Calculations on monoclinic Mo4S4Se3Te (Pm) with r²SCAN+D3(BJ) yield a hole mass (harmonic mean over directions) of 0.926 m_e.
Calculations on orthorhombic Fe2MnNi (Pmmm) with MS2 yield a computed band gap of 0.00 eV.
Calculations on a free-standing 2D crystal of MoSeTe (2L, parallel, top-layer Te over bottom-layer Se) with PBE+D3(BJ) yield a lattice constant a of 3.389 Å, a mean distance to the nearest neighbour of 2.599 Å, a height between the outermost atoms of 10.79 Å and a spacing of the two layers' centres of 7.290 Å.
With SevenNet-l3i5 (machine-learned potential), we obtain for cubic CsF3Pb a volume of 23.5 Å³/atom. In the lab, it shows a volume of 21.77 Å³/atom (diffraction).
With SCAN, we obtain for a sheet of WS2 (two layers, parallel, S over W) (remark: doubtful) an ionization energy of 5.58 eV.
Calculations on trigonal AgAuNi2Pd2Sn2 (P3m1) (periodic 1/1 multilayer) with WC yield a density of states within about 0.4 eV of the Fermi level of 0.491 states/eV per atom.
Calculations on RuSi2 (Fm-3m) with DFT (PBEsol) yield an energy of formation of -0.30 eV/atom. In the lab, RuSi2 (phase not stated) shows a formation enthalpy of -16 kcal/mol (298 K).
Calculations on trigonal AsIn3Sb2 (P3m1) with hybrid DFT (HSE06) yield a computed band gap of 0.00 eV.
Calculations on a free-standing 2D crystal of GaInSe2 (parallel-stacked bilayer, Se on top of Se) with r²SCAN+rVV10 (remark: doubtful) yield an electron affinity of 4.54 eV.
Calculations on trigonal PdPtSe2Te2 (P3m1) (periodic 2/2 multilayer) with DFT (PBEsol) yield a volume of 21.6 Å³/atom.
With LAK, we obtain for orthorhombic GeSi (Pmma) (periodic 2/2 multilayer) a volume of 22.1 Å³/atom.
With DFT (r2SCAN), we obtain for CuAu-ordered Ga2AsP (P-4m2) (1 + 1 superlattice) a volume of 21.5 Å³/atom.
With rev-vdW-DF2, we obtain for trigonal MoS2Se2V (P3m1) a volume of 18.8 Å³/atom.
Calculations on orthorhombic C2Nb2STa2Te (Pmm2) (periodic 1/1 multilayer) with DFT (PBE) yield a density of states within about 0.4 eV of the Fermi level of 0.427 states/eV per atom.
Calculations on tetragonal BrCs2I (P4/mmm) (periodic 1/1 multilayer) with TPSS yield a mean electron mass of 0.32 m_e.
Calculations on a sheet of MoS2 (two layers, parallel, S over a hollow) with DFT (LDA) (remark: doubtful) yield an ionization energy of 5.42 eV.